Relaxed structures from a DFT study of interstitial Mn in AlAs (F-43m)

They can include metastable forms and reference structures, such as a clean host or a free molecule. Learned potentials proposed many of the starting structures, and made any amorphous part.

A periodic cell (Al27As27Mn, charge +3, atomic moments summing to 2.3 μB), relaxed in r2SCAN with forces of up to 0.11 eV/Å left:
55
Lattice="-8.5181 0 8.5181 0 8.5181 8.5181 -8.5181 8.5181 0" pbc="T T T"
Al -0.023 2.797 2.808
Al -2.863 5.664 2.84
As -4.273 4.244 4.248
As -7.101 7.086 4.251
As -9.956 9.917 4.264
Al -8.534 8.495 5.645
Al -2.858 2.836 5.66
Al -5.681 5.665 5.658
Al -0.02 5.697 5.694
Al -11.289 5.765 5.754
Al -5.817 11.255 5.794
As -7.102 4.248 7.076
As -9.899 7.105 7.142
As -4.27 7.086 7.074
As -12.774 9.916 7.078
As -7.16 9.852 7.149
As -9.949 12.751 7.082
Al -5.709 2.801 8.489
Al -8.523 5.617 8.515
Al -2.825 5.693 8.492
Al -11.398 8.495 8.504
Al -5.657 8.49 8.519
Al -0.012 8.502 8.509
Al -2.832 11.322 8.526
Al -8.53 11.364 8.508
Al -5.718 14.215 8.521
As -9.956 4.249 9.943
As -12.79 7.087 9.941
As -7.141 7.095 9.895
As -15.642 9.925 9.908
As -9.889 9.85 9.875
As -4.283 9.918 9.94
As -12.772 12.739 9.945
As -7.112 12.753 9.933
As -9.944 15.606 9.913
Al -11.245 11.253 11.216
Al -5.753 5.741 11.283
Al -14.238 8.534 11.321
Al -2.816 8.508 11.317
Al -8.527 14.219 11.321
Al -8.519 8.49 11.379
Al -5.687 11.354 11.355
As -9.961 7.085 12.765
As -7.103 9.918 12.757
As -12.787 10.022 12.768
As -15.601 12.737 12.781
As -9.989 12.743 12.762
Mn -12.784 12.764 12.77
As -12.78 15.572 12.775
Al -11.342 8.533 14.212
Al -5.723 8.506 14.22
Al -8.523 11.316 14.21
As -9.937 9.922 15.626
As -12.797 12.745 15.58
As -15.639 15.605 15.618

A periodic cell (Al27As27Mn, charge +3, atomic moments summing to 3.9 μB), relaxed in r2SCAN:
55
Lattice="-8.5181 0 8.5181 0 8.5181 8.5181 -8.5181 8.5181 0" pbc="T T T"
Al -0.011 2.808 2.811
Al -2.856 5.662 2.836
Al -5.71 8.495 2.811
As -4.272 4.237 4.249
As -7.109 7.069 4.251
As -9.95 9.927 4.254
Al -8.528 8.507 5.631
Al -2.853 2.838 5.666
Al -5.687 5.662 5.663
Al -0.015 5.684 5.694
Al -2.829 8.494 5.69
Al -11.265 5.788 5.775
Al -5.797 11.234 5.78
As -7.106 4.24 7.086
As -4.272 7.067 7.086
As -12.784 9.927 7.086
As -7.161 9.859 7.143
As -9.95 12.753 7.087
As -9.888 7.138 7.152
Al -5.71 2.808 8.507
Al -8.528 5.627 8.51
Al -2.827 5.684 8.502
Al -11.41 8.507 8.511
Al -5.648 8.506 8.507
Al -0.01 8.501 8.51
Al -2.827 11.326 8.514
Al -8.53 11.371 8.508
Al -5.714 14.204 8.515
As -9.95 4.24 9.935
As -12.787 7.068 9.932
As -7.169 7.138 9.868
As -15.631 9.908 9.924
As -9.897 9.858 9.876
As -4.275 9.926 9.932
As -7.111 12.754 9.93
As -9.947 15.603 9.924
As -12.785 12.755 9.953
Al -5.791 5.786 11.245
Al -11.259 11.233 11.239
Al -2.827 8.521 11.327
Al -5.69 11.356 11.35
Al -8.526 14.204 11.324
Al -8.531 8.506 11.387
As -9.951 7.068 12.766
As -12.787 9.932 12.769
As -7.109 9.926 12.764
Mn -12.782 12.743 12.773
As -15.601 12.756 12.771
As -9.973 12.755 12.768
As -12.787 15.595 12.769
Al -5.713 8.52 14.211
Al -8.527 11.325 14.211
As -9.944 9.907 15.614
As -12.788 12.755 15.585
As -15.631 15.602 15.61

A periodic cell (Al27As27Mn, charge +1, atomic moments summing to 3.7 μB), relaxed in r2SCAN with forces of up to 0.13 eV/Å left:
55
Lattice="-8.5181 0 8.5181 0 8.5181 8.5181 -8.5181 8.5181 0" pbc="T T T"
Al -0.01 0.006 0.014
Al -2.841 2.837 0.008
Al -5.701 5.696 0.007
Al -2.831 0.034 2.839
Al -8.538 5.697 2.84
Al -5.702 8.514 2.84
Al -8.528 11.349 2.845
Al -5.69 2.857 2.855
Al -2.85 5.681 2.855
As -4.271 4.271 4.274
As -7.113 7.1 4.274
As -9.946 9.957 4.279
Al -5.704 0.033 5.709
Al -2.85 2.855 5.691
Al -5.691 5.681 5.691
Al -8.532 8.522 5.669
Al -2.839 8.516 5.702
Al -8.526 14.214 5.707
Al -11.309 5.802 5.751
Al -5.78 11.271 5.766
As -7.111 4.264 7.107
As -4.272 7.101 7.109
As -12.781 9.957 7.112
As -9.946 12.786 7.111
As -9.903 7.138 7.159
As -7.144 9.895 7.159
Al -5.699 2.831 8.528
Al -8.521 5.652 8.54
Al -2.835 5.696 8.528
Al -11.394 8.521 8.528
Al -5.66 8.514 8.544
Al -8.528 11.384 8.532
As -7.131 7.125 9.927
As -15.628 9.942 9.949
As -9.903 9.893 9.915
As -12.779 12.779 9.948
As -9.951 15.636 9.948
As -9.951 4.265 9.955
As -12.785 7.099 9.951
As -4.274 9.961 9.951
As -7.11 12.789 9.951
Al -5.727 5.769 11.333
Al -11.296 11.269 11.276
Al -8.517 8.513 11.399
As -9.948 7.1 12.789
As -12.789 9.96 12.789
As -7.113 9.96 12.787
As -15.626 12.778 12.8
Mn -12.806 12.836 12.77
As -9.985 12.781 12.784
As -12.78 15.678 12.796
Al -8.54 11.354 14.218
As -9.949 9.94 15.632
As -12.791 12.781 15.598
As -15.627 15.636 15.629

A periodic cell (Al27As27Mn, charge -1, atomic moments summing to 3.3 μB), relaxed in r2SCAN:
55
Lattice="-8.5181 0 8.5181 0 8.5181 8.5181 -8.5181 8.5181 0" pbc="T T T"
Al -2.844 0.006 2.846
Al -8.506 5.685 2.821
Al -2.846 5.688 2.844
Al -8.522 11.363 2.86
As -4.26 4.26 4.261
As -7.096 7.11 4.257
As -9.936 9.935 4.262
Al -5.67 0.005 5.674
Al -8.512 2.849 5.662
Al -11.345 5.681 5.68
Al -5.673 5.689 5.677
Al -8.543 8.488 5.669
Al -11.358 11.349 5.682
Al -8.528 14.196 5.695
Al -5.78 11.303 5.782
As -7.09 4.259 7.097
As -9.939 7.069 7.102
As -4.255 7.111 7.098
As -12.776 9.935 7.103
As -7.146 9.865 7.149
As -9.935 12.771 7.103
Al -8.518 0.022 8.516
Al -8.514 5.648 8.526
Al -11.371 8.492 8.501
Al -5.663 8.486 8.547
Al -8.522 11.345 8.523
Al -14.174 11.366 8.521
Al -2.861 11.367 8.514
Al -11.339 14.202 8.511
Al -5.699 14.201 8.522
As -9.947 4.257 9.943
As -12.784 7.108 9.939
As -9.897 9.872 9.905
As -4.258 9.937 9.935
As -15.611 9.961 9.945
As -12.738 12.783 9.911
As -7.102 12.772 9.934
As -9.931 15.639 9.932
As -7.091 7.064 9.954
Al -11.263 11.322 11.27
Al -14.182 8.539 11.373
Al -8.495 8.488 11.377
Al -5.679 11.35 11.356
Al -14.192 14.188 11.366
As -9.903 12.784 12.74
As -9.943 7.107 12.783
As -7.099 9.936 12.779
As -12.781 10.02 12.779
As -15.645 12.772 12.818
Mn -12.778 12.753 12.797
As -12.773 15.665 12.779
Al -11.375 8.54 14.182
As -9.943 9.963 15.607
As -12.819 12.782 15.635
As -15.625 15.638 15.617

A periodic cell (Al27As27Mn, charge -3), relaxed in r2SCAN:
55
Lattice="-8.5181 0 8.5181 0 8.5181 8.5181 -8.5181 8.5181 0" pbc="T T T"
Al -8.497 11.306 2.836
As -4.241 4.231 4.247
As -7.087 7.092 4.248
As -9.921 9.906 4.248
Al -5.664 5.662 5.669
Al -8.501 8.512 5.703
Al -11.34 11.316 5.681
As -7.093 4.248 7.096
As -9.954 7.062 7.059
As -4.247 7.098 7.091
As -12.789 9.902 7.082
As -7.056 9.983 7.055
As -9.917 12.766 7.082
Al -8.516 5.687 8.524
Al -11.348 8.485 8.496
Al -5.695 8.523 8.508
Al -14.169 11.345 8.521
Al -8.501 11.336 8.505
Al -2.817 11.318 8.512
Al -11.35 14.163 8.512
As -9.916 4.22 9.934
As -12.778 7.076 9.919
As -15.601 9.91 9.92
As -9.927 9.914 9.931
As -4.232 9.909 9.931
As -7.076 12.764 9.917
As -9.908 15.589 9.914
As -7.055 7.069 9.955
As -12.783 12.791 9.957
Al -11.333 5.665 11.34
Al -5.674 11.315 11.344
Al -11.349 11.353 11.349
Al -8.507 14.157 11.35
Al -11.314 17 11.33
Al -14.158 8.515 11.356
Al -8.491 8.487 11.356
Al -14.16 14.177 11.499
As -15.729 12.782 12.688
As -12.726 15.729 12.711
As -9.923 7.085 12.784
As -7.077 9.906 12.795
As -12.795 9.982 12.786
As -9.96 12.792 12.782
Mn -14.108 14.117 14.119
Al -11.361 8.527 14.161
Al -8.52 11.348 14.17
Al -14.175 11.548 14.167
Al -16.957 14.179 14.195
Al -11.503 14.175 14.167
Al -14.189 16.91 14.195
As -9.919 9.916 15.603
As -15.642 15.63 15.643
As -12.698 12.753 15.722
Al -14.185 14.171 16.948
Al -17.014 17.002 17.013

A periodic cell (Al27As27Mn, charge +5), relaxed in r2SCAN:
55
Lattice="-8.5181 0 8.5181 0 8.5181 8.5181 -8.5181 8.5181 0" pbc="T T T"
Al -0.099 0.123 0.095
Al -2.758 2.795 0.061
Al -5.692 5.714 0.169
Al -2.733 0.118 2.728
Al -0.07 2.793 2.744
Al -5.648 2.834 2.856
Al -2.851 5.646 2.855
Al -8.476 5.68 2.864
Al -5.68 8.482 2.865
As -4.253 4.243 4.258
As -7.074 7.072 4.266
As -9.905 9.932 4.295
Al -11.172 5.709 5.644
Al -5.669 0.103 5.664
Al -8.476 2.83 5.685
Al -2.852 2.835 5.652
Al -5.665 5.65 5.67
Al -0.157 5.709 5.683
Al -8.475 8.483 5.661
Al -2.855 8.483 5.684
Al -5.674 11.192 5.664
As -7.078 4.242 7.08
As -9.901 7.11 7.122
As -4.257 7.072 7.078
As -12.74 9.917 7.112
As -7.104 9.907 7.114
As -9.939 12.726 7.114
Al -5.686 2.831 8.478
Al -8.482 5.645 8.481
Al -2.855 5.683 8.482
Al -11.327 8.513 8.529
Al -5.651 8.483 8.481
Al -8.512 11.324 8.521
As -9.929 4.298 9.924
As -7.12 7.111 9.898
As -15.561 9.93 9.948
As -9.927 9.929 9.924
As -4.287 9.935 9.909
As -12.743 12.72 9.912
As -7.107 12.726 9.948
As -9.924 15.552 9.934
As -12.733 7.113 9.959
Al -5.653 5.706 11.174
Al -8.527 8.517 11.324
Al -11.333 11.32 11.34
As -9.952 7.113 12.734
As -12.742 9.907 12.75
As -7.111 9.919 12.738
As -9.907 12.722 12.747
As -15.55 12.782 12.823
As -12.776 15.511 12.787
Mn -14.177 14.148 14.194
As -9.944 9.935 15.564
As -12.811 12.792 15.562
As -15.581 15.511 15.593

A periodic cell (Al27As27Mn, charge +5, atomic moments summing to 3.8 μB), relaxed in r2SCAN:
55
Lattice="-8.5181 0 8.5181 0 8.5181 8.5181 -8.5181 8.5181 0" pbc="T T T"
Al -0.075 0.047 0.042
Al -2.781 2.779 0.036
Al -5.673 5.654 0.099
Al -2.778 0.047 2.745
Al -0.067 2.766 2.751
Al -2.851 5.666 2.837
Al -5.679 8.492 2.839
As -4.258 4.225 4.243
As -7.092 7.053 4.241
As -9.929 9.901 4.266
Al -5.681 0.095 5.656
Al -2.852 2.827 5.65
Al -11.238 5.653 5.664
Al -5.673 5.666 5.659
Al -0.123 5.655 5.651
Al -8.496 8.49 5.657
Al -2.852 8.498 5.664
Al -5.676 11.243 5.66
As -7.09 4.226 7.075
As -9.919 7.079 7.091
As -4.258 7.06 7.075
As -12.752 9.912 7.104
As -7.106 9.89 7.09
As -9.95 12.723 7.1
Al -5.687 2.827 8.485
Al -8.497 5.665 8.483
Al -2.854 5.664 8.482
Al -11.342 8.503 8.511
Al -5.67 8.496 8.483
Al -8.518 11.335 8.503
As -9.936 4.263 9.917
As -12.761 7.08 9.934
As -7.11 7.087 9.903
As -15.591 9.901 9.925
As -9.938 9.907 9.915
As -4.279 9.912 9.91
As -12.756 12.724 9.905
As -7.112 12.722 9.932
As -9.935 15.554 9.922
Al -5.684 5.655 11.214
Al -8.529 8.513 11.325
Al -11.351 11.337 11.336
Al -5.671 11.349 11.351
Al -8.501 14.179 11.351
As -9.951 7.087 12.743
As -12.763 9.892 12.746
As -7.118 9.916 12.735
As -15.63 12.72 12.746
As -9.921 12.723 12.739
As -12.743 15.589 12.738
Al -8.503 11.351 14.182
Mn -14.21 14.214 14.168
As -9.942 9.912 15.572
As -12.764 12.726 15.608
As -15.64 15.59 15.633

A periodic cell (Al27As27Mn, charge -2, atomic moments summing to 2.4 μB), relaxed in r2SCAN:
55
Lattice="-8.5181 0 8.5181 0 8.5181 8.5181 -8.5181 8.5181 0" pbc="T T T"
Al -5.721 5.683 0.086
Al -2.734 0.06 2.734
As -4.239 4.237 4.248
As -9.892 9.961 4.232
As -7.094 7.085 4.251
Al -5.665 5.657 5.666
Al -8.516 8.509 5.674
Al -2.841 8.518 5.678
Al -11.352 11.313 5.674
Al -8.554 14.189 5.716
As -9.956 7.061 7.044
As -7.084 4.243 7.089
As -4.248 7.08 7.097
As -12.792 9.873 7.057
As -7.076 9.934 7.084
As -9.957 12.736 7.121
Al -11.342 2.863 8.486
Al -8.492 5.704 8.497
Al -11.349 8.482 8.486
Al -5.676 8.498 8.521
Al -14.159 11.328 8.487
Al -8.514 11.317 8.525
Al -11.365 14.158 8.534
Al -8.519 17.021 8.509
As -9.923 4.28 9.908
As -15.604 9.938 9.912
As -9.914 9.876 9.936
As -4.237 9.962 9.889
As -12.775 12.744 9.947
As -9.909 15.59 9.905
As -7.036 7.05 9.965
As -12.771 7.113 9.956
As -7.121 12.731 9.979
Al -8.504 2.847 11.317
Al -11.337 11.328 11.343
Al -11.343 5.678 11.356
Al -14.197 8.526 11.362
Al -8.468 8.469 11.37
Al -5.668 11.31 11.37
Al -8.535 14.169 11.37
Al -14.093 14.172 11.469
As -12.623 15.777 12.628
As -9.94 7.101 12.79
As -12.775 9.943 12.779
As -7.054 9.877 12.809
As -9.94 12.746 12.776
As -15.737 12.764 12.812
Mn -14.035 14.188 14.002
Al -11.444 14.186 14.087
Al -8.487 11.332 14.169
Al -14.173 11.406 14.158
Al -14.169 16.85 14.174
As -9.925 9.945 15.603
As -12.842 12.818 15.718
As -15.661 15.588 15.679

A periodic cell (Al27As27Mn, charge -2, atomic moments summing to 2.8 μB), relaxed in r2SCAN:
55
Lattice="-8.5181 0 8.5181 0 8.5181 8.5181 -8.5181 8.5181 0" pbc="T T T"
Al -2.842 5.681 2.839
Al -11.363 8.514 2.85
Al -8.509 11.362 2.867
As -4.258 4.258 4.262
As -7.1 7.102 4.257
As -9.934 9.934 4.259
Al -11.35 5.698 5.689
Al -5.678 5.681 5.681
Al -14.186 8.514 5.677
Al -8.52 8.506 5.673
Al -2.862 8.522 5.661
Al -11.355 11.346 5.684
Al -5.707 11.317 5.717
Al -8.521 14.183 5.683
As -7.098 4.247 7.102
As -9.93 7.091 7.105
As -4.256 7.102 7.101
As -12.778 9.934 7.105
As -7.114 9.907 7.124
As -9.935 12.773 7.103
Al -8.513 5.654 8.527
Al -11.365 8.506 8.518
Al -5.663 8.501 8.532
Al -8.517 11.349 8.522
Al -14.169 11.36 8.531
Al -2.869 11.366 8.505
Al -11.355 14.185 8.518
Al -5.684 14.19 8.519
As -9.94 4.247 9.938
As -12.781 7.103 9.936
As -15.616 9.946 9.941
As -9.915 9.909 9.928
As -4.255 9.937 9.938
As -12.756 12.793 9.92
As -7.101 12.776 9.937
As -9.934 15.627 9.932
As -7.092 7.085 9.95
Al -11.33 11.32 11.326
Al -14.185 8.521 11.369
Al -8.509 8.501 11.376
Al -5.68 11.348 11.358
Al -14.19 14.202 11.365
Al -8.516 14.189 11.355
As -9.94 7.101 12.784
As -12.786 9.944 12.77
As -7.1 9.936 12.785
As -15.635 12.787 12.803
Mn -12.774 12.789 12.788
As -9.924 12.8 12.751
As -12.774 15.656 12.781
Al -8.529 11.369 14.17
As -9.95 9.951 15.603
As -12.803 12.803 15.632
As -15.626 15.626 15.62
Al -8.524 8.527 17.032

A periodic cell (Al27As27Mn, atomic moments summing to 3.1 μB), relaxed in r2SCAN with forces of up to 0.10 eV/Å left:
55
Lattice="-8.5181 0 8.5181 0 8.5181 8.5181 -8.5181 8.5181 0" pbc="T T T"
Al -2.861 2.852 0.009
Al -2.843 0.016 2.849
Al -5.691 2.845 2.849
Al -2.855 5.688 2.856
Al -8.529 11.368 2.864
As -4.27 4.264 4.274
As -7.103 7.108 4.265
As -9.946 9.947 4.277
Al -5.692 0.016 5.694
Al -8.526 2.85 5.681
Al -11.346 5.718 5.701
Al -5.685 5.689 5.69
Al -8.544 8.499 5.674
Al -11.365 11.363 5.695
Al -8.529 14.205 5.715
Al -5.786 11.315 5.783
As -7.103 4.268 7.107
As -9.944 7.094 7.121
As -4.259 7.107 7.107
As -12.786 9.948 7.113
As -7.142 9.88 7.148
As -9.943 12.779 7.118
Al -8.526 0.028 8.53
Al -8.53 5.662 8.533
Al -11.392 8.5 8.52
Al -5.666 8.5 8.547
Al -14.196 11.37 8.533
Al -8.53 11.358 8.533
Al -11.342 14.208 8.533
Al -5.713 14.206 8.528
As -7.119 7.097 9.944
As -9.918 9.883 9.921
As -4.27 9.949 9.949
As -12.762 12.793 9.943
As -7.114 12.778 9.944
As -9.939 15.648 9.945
As -9.956 4.266 9.957
As -12.8 7.106 9.957
As -15.628 9.969 9.95
Al -11.274 11.325 11.285
Al -8.524 14.209 11.346
Al -5.709 5.717 11.354
Al -14.211 8.549 11.37
Al -8.518 8.5 11.394
As -9.957 7.106 12.802
As -7.11 9.947 12.786
As -12.79 10.009 12.792
As -15.637 12.788 12.815
Mn -12.795 12.831 12.788
As -9.932 12.794 12.763
As -12.79 15.674 12.786
Al -11.366 8.55 14.213
As -9.946 9.97 15.629
As -12.817 12.791 15.63
As -15.633 15.646 15.633

A periodic cell (Al27As27Mn, atomic moments summing to 4 μB), relaxed in r2SCAN with forces of up to 0.17 eV/Å left:
55
Lattice="-8.5181 0 8.5181 0 8.5181 8.5181 -8.5181 8.5181 0" pbc="T T T"
Al -0.009 0.011 0.014
Al -5.692 5.692 0.014
Al -2.842 0.024 2.846
Al -8.523 5.692 2.847
Al -5.687 2.85 2.855
Al -0.017 2.839 2.853
Al -2.85 5.69 2.852
Al -5.688 8.518 2.852
As -4.271 4.277 4.273
As -7.112 7.112 4.278
As -9.95 9.951 4.275
Al -5.694 0.023 5.701
Al -8.534 2.848 5.688
Al -2.853 2.849 5.691
Al -5.691 5.69 5.694
Al -0.021 5.693 5.703
Al -11.311 5.771 5.744
Al -8.535 8.526 5.676
Al -2.853 8.523 5.69
Al -5.781 11.278 5.76
As -7.113 4.269 7.112
As -9.91 7.132 7.147
As -4.274 7.113 7.113
As -12.786 9.951 7.113
As -9.95 12.785 7.11
As -7.151 9.897 7.165
Al -5.688 2.842 8.528
Al -8.52 5.658 8.543
Al -2.839 5.695 8.522
Al -11.383 8.527 8.525
Al -5.668 8.514 8.549
Al -8.529 11.378 8.532
Al -2.856 11.366 8.523
As -9.952 4.267 9.948
As -12.781 7.111 9.946
As -7.117 7.112 9.946
As -9.894 9.898 9.912
As -4.27 9.955 9.947
As -12.765 12.78 9.926
As -9.946 15.634 9.95
As -15.624 9.949 9.954
As -7.106 12.788 9.952
Al -5.718 5.73 11.346
Al -11.3 11.28 11.28
Al -8.512 8.513 11.394
As -9.949 7.111 12.787
As -12.789 9.972 12.788
As -7.111 9.955 12.791
As -15.658 12.776 12.813
Mn -12.818 12.809 12.767
As -9.966 12.783 12.774
As -12.777 15.672 12.799
As -9.951 9.948 15.626
As -12.803 12.784 15.605
As -15.629 15.632 15.63

A periodic cell (Al27As27Mn, charge +2, atomic moments summing to 4.5 μB), relaxed in r2SCAN:
55
Lattice="-8.5181 0 8.5181 0 8.5181 8.5181 -8.5181 8.5181 0" pbc="T T T"
Al -0.015 2.796 2.807
Al -2.855 5.653 2.836
Al -5.71 8.484 2.811
As -4.272 4.244 4.249
As -7.107 7.075 4.254
As -9.951 9.93 4.254
Al -8.525 8.505 5.632
Al -2.855 2.83 5.664
Al -5.687 5.653 5.664
Al -0.017 5.679 5.691
Al -2.827 8.482 5.693
Al -11.254 5.78 5.786
Al -5.784 11.235 5.769
As -7.107 4.244 7.086
As -4.277 7.074 7.086
As -12.785 9.93 7.085
As -7.157 9.875 7.138
As -9.953 12.758 7.084
As -9.883 7.149 7.156
Al -5.715 2.796 8.504
Al -8.529 5.618 8.51
Al -2.83 5.679 8.502
Al -11.409 8.505 8.513
Al -5.651 8.506 8.504
Al -2.825 11.314 8.518
Al -8.528 11.376 8.509
Al -5.709 14.198 8.517
Al -8.53 17.01 8.51
As -9.95 4.245 9.934
As -12.783 7.075 9.934
As -7.175 7.149 9.862
As -15.632 9.907 9.924
As -9.9 9.874 9.878
As -4.275 9.929 9.933
As -12.791 12.76 9.947
As -7.106 12.761 9.934
As -9.948 15.603 9.927
Al -5.805 5.779 11.234
Al -2.828 8.513 11.327
Al -11.271 11.232 11.251
Al -8.525 14.198 11.329
Al -8.533 8.505 11.386
Al -5.687 11.348 11.353
As -9.95 7.075 12.762
As -12.786 9.931 12.77
As -7.107 9.929 12.764
As -15.607 12.76 12.766
Mn -12.783 12.784 12.767
As -9.97 12.76 12.774
As -12.788 15.592 12.769
Al -5.713 8.512 14.211
Al -8.524 11.313 14.213
As -9.944 9.909 15.614
As -12.781 12.761 15.589
As -15.629 15.602 15.611

A periodic cell (Al27As27Mn, charge +4, atomic moments summing to 1.4 μB), relaxed in r2SCAN with forces of up to 0.14 eV/Å left:
55
Lattice="-8.5181 0 8.5181 0 8.5181 8.5181 -8.5181 8.5181 0" pbc="T T T"
Al -0.077 0.068 0.079
Al -2.765 2.776 0.054
Al -5.645 5.669 0.136
Al -2.742 0.068 2.739
Al -5.656 2.836 2.845
Al -0.066 2.777 2.753
Al -8.48 5.662 2.858
Al -2.845 5.658 2.851
Al -5.669 8.486 2.864
As -4.25 4.239 4.254
As -7.077 7.068 4.26
As -9.914 9.914 4.285
Al -5.668 0.101 5.67
Al -8.488 2.837 5.678
Al -2.842 2.836 5.657
Al -11.211 5.669 5.691
Al -5.663 5.655 5.671
Al -0.135 5.674 5.657
Al -8.476 8.482 5.667
Al -2.854 8.49 5.673
Al -5.669 11.25 5.669
As -7.08 4.239 7.085
As -9.905 7.106 7.115
As -4.253 7.072 7.081
As -12.741 9.926 7.113
As -7.096 9.915 7.097
As -9.939 12.737 7.106
Al -5.677 2.835 8.492
Al -8.485 5.66 8.487
Al -2.85 5.666 8.485
Al -11.33 8.512 8.526
Al -5.662 8.489 8.479
Al -8.504 11.338 8.511
As -9.929 4.283 9.922
As -7.113 7.113 9.904
As -15.571 9.917 9.942
As -9.931 9.941 9.925
As -4.278 9.917 9.92
As -12.75 12.738 9.914
As -7.099 12.741 9.941
As -9.923 15.546 9.93
As -12.738 7.108 9.956
Al -5.681 5.675 11.197
Al -8.526 8.52 11.327
Al -11.344 11.343 11.349
As -9.947 7.111 12.741
As -7.106 9.923 12.744
As -12.754 9.919 12.759
As -9.915 12.743 12.757
As -15.591 12.779 12.781
As -12.747 15.563 12.761
Mn -14.191 14.241 14.179
As -9.931 9.918 15.574
As -12.775 12.772 15.6
As -15.605 15.559 15.624

A periodic cell (Al27As27Mn, charge +4, atomic moments summing to 4.5 μB), relaxed in r2SCAN:
55
Lattice="-8.5181 0 8.5181 0 8.5181 8.5181 -8.5181 8.5181 0" pbc="T T T"
Al -0.007 2.817 2.813
Al -2.855 5.668 2.838
Al -5.705 8.502 2.815
As -7.108 7.061 4.247
As -4.271 4.223 4.25
As -9.947 9.92 4.252
Al -8.524 8.511 5.63
Al -2.851 2.839 5.67
Al -5.687 5.669 5.662
Al -0.016 5.686 5.697
Al -2.833 8.501 5.687
Al -11.261 5.793 5.776
Al -5.795 11.237 5.782
As -7.108 4.234 7.086
As -4.272 7.06 7.084
As -12.788 9.92 7.089
As -7.16 9.855 7.141
As -9.95 12.744 7.088
As -9.888 7.139 7.152
Al -5.71 2.818 8.51
Al -8.53 5.638 8.509
Al -2.826 5.686 8.501
Al -11.411 8.512 8.514
Al -5.649 8.511 8.503
Al -0.009 8.51 8.51
Al -2.826 11.334 8.511
Al -8.53 11.371 8.509
Al -5.714 14.203 8.518
As -9.948 4.234 9.934
As -12.787 7.06 9.934
As -7.172 7.139 9.865
As -15.63 9.902 9.926
As -9.899 9.854 9.877
As -4.271 9.918 9.928
As -7.11 12.744 9.93
As -9.947 15.597 9.923
As -12.788 12.755 9.954
Al -5.796 5.793 11.243
Al -11.262 11.238 11.239
Al -2.826 8.526 11.327
Al -5.69 11.356 11.349
Al -8.525 14.205 11.321
Al -8.535 8.511 11.388
As -9.951 7.06 12.77
As -12.787 9.929 12.77
As -7.112 9.918 12.766
As -15.599 12.753 12.773
Mn -12.785 12.761 12.772
As -9.975 12.753 12.766
As -12.787 15.589 12.769
Al -5.714 8.525 14.211
Al -8.531 11.335 14.207
As -9.944 9.9 15.612
As -12.785 12.753 15.584
As -15.63 15.594 15.613

A periodic cell (Al27As27Mn, charge +2, atomic moments summing to 4.4 μB), relaxed in r2SCAN:
55
Lattice="-8.5181 0 8.5181 0 8.5181 8.5181 -8.5181 8.5181 0" pbc="T T T"
Al -0.01 2.813 2.813
Al -5.701 8.505 2.805
As -4.296 4.211 4.209
As -7.122 7.095 4.217
As -9.933 9.903 4.226
Mn -2.845 5.648 5.665
Al -5.792 5.66 5.655
Al -8.543 8.476 5.662
Al -11.366 11.233 5.658
Al -5.68 11.341 5.663
As -7.117 4.223 7.09
As -9.952 7.065 7.071
As -4.286 7.097 7.1
As -12.799 9.902 7.091
As -7.107 9.905 7.055
As -9.912 12.721 7.11
Al -5.69 2.812 8.5
Al -8.537 5.656 8.483
Al -11.361 8.476 8.48
Al -2.854 11.342 8.491
Al -5.676 14.16 8.484
Al -8.523 17.019 8.508
Al -5.742 8.542 8.555
Al -8.463 11.265 8.559
Al -11.359 14.17 8.604
As -9.935 4.226 9.903
As -7.104 7.047 9.918
As -12.81 7.095 9.897
As -15.63 9.926 9.913
As -9.966 9.904 9.916
As -4.245 9.906 9.921
As -12.796 12.737 9.93
As -7.105 12.77 9.92
As -9.927 15.607 9.937
Al -11.372 5.661 11.228
Al -8.469 8.54 11.284
Al -11.359 11.337 11.345
Al -5.742 11.268 11.284
Al -14.193 14.168 11.35
Al -8.538 14.16 11.352
Al -11.37 16.993 11.355
As -9.927 7.097 12.736
As -12.808 9.93 12.736
As -15.617 12.737 12.743
As -7.104 9.905 12.781
As -9.948 12.748 12.759
As -12.781 15.581 12.761
Al -11.367 8.607 14.175
Al -8.533 11.34 14.173
Al -16.939 14.173 14.18
Al -11.365 14.16 14.175
Al -14.188 16.992 14.173
As -9.93 9.932 15.615
As -12.783 12.75 15.593
As -15.611 15.611 15.617

A periodic cell (Al27As27Mn, charge +1, atomic moments summing to 3.8 μB), relaxed in r2SCAN:
55
Lattice="-8.5181 0 8.5181 0 8.5181 8.5181 -8.5181 8.5181 0" pbc="T T T"
Al -2.824 2.821 0.049
Al -0.069 0.067 0.058
Al -5.697 5.718 0.067
Al -2.807 0.071 2.79
Al -0.05 2.837 2.816
Al -5.699 2.853 2.878
Al -8.525 5.696 2.867
Al -2.871 5.692 2.866
Al -5.698 8.524 2.867
As -4.276 4.273 4.283
As -7.11 7.112 4.283
As -9.946 9.961 4.279
Al -2.865 2.847 5.694
Al -8.518 2.855 5.692
Al -11.337 5.729 5.692
Al -5.695 5.688 5.701
Al -0.116 5.695 5.724
Al -14.159 8.537 5.737
Al -8.529 8.527 5.689
Al -2.866 8.515 5.701
Al -5.702 11.285 5.693
As -7.115 4.275 7.118
As -9.952 7.134 7.123
As -4.276 7.104 7.119
As -7.127 9.938 7.131
As -12.771 9.956 7.14
As -9.974 12.762 7.135
Al -5.699 2.85 8.527
Al -8.533 5.696 8.522
Al -2.862 5.685 8.535
Al -5.694 8.515 8.529
Al -8.529 11.371 8.548
Al -11.357 8.544 8.556
As -9.964 4.297 9.948
As -7.134 7.124 9.949
As -4.299 9.964 9.943
As -12.78 12.764 9.943
As -12.785 7.129 9.962
As -15.623 9.955 9.961
As -9.941 9.964 9.972
As -7.113 12.79 9.968
As -9.95 15.618 9.951
Al -5.668 5.705 11.283
Al -8.526 8.543 11.389
Al -11.363 11.373 11.384
As -12.756 15.673 12.703
As -9.964 7.123 12.782
As -12.781 9.94 12.787
As -7.091 9.931 12.821
As -15.649 12.784 12.786
As -9.947 12.796 12.8
Mn -14.222 14.25 14.19
As -9.962 9.961 15.612
As -12.789 12.766 15.641
As -15.708 15.655 15.664
